Simulation summary

Task: estimate the PBEsol result for Sc₅Ge₃ (No. 193).
Answer: atomic volume 19.6 Å3/atom

Task: estimate the HSE06 result for yttrium gallium garnet (Y₃Ga₅O₁₂).
Answer: atomic volume 11.6 Å3/atom
Experiment gives it a volume of 11.55 Å³/atom (diffraction).

Q: What does vdW-DF-cx give for BiTeI (No. 156)?
A: The atomic volume is 37.3 Å3/atom.

Q: What does r2SCAN give for Tl₃VS₄ (No. 217)?
A: The atomic volume is 27.4 Å3/atom.
When it is measured, the volume is 26.41 Å³/atom (diffraction).